Simulation summary

PBE gives gallium nitride (+3.6% biaxial strain in the (0001) plane, other dimensions held) (remark: without LO-TO splitting) a maximum zone-center phonon frequency (no LO-TO splitting) of 613 1/cm. Experiment gives unstrained GaN (P63mc) a highest zone-centre phonon of 692 cm⁻¹ (300 K, inelastic x-ray scattering).
PBE predicts that Hf2TiN3 in P2/m has a V/N of 11.1 Å³/atom.
MACE-MPA-0 (machine-learned potential) gives cubic NiCu in Pm-3m, No. 221 an energy per atom referenced to the CuPt-type structure of 75.81 meV/atom.
SevenNet-0 (machine-learned potential) predicts that rhombohedral Mn₂HfTiO₆ in R3, No. 146 has a V/N of 11.9 Å³/atom.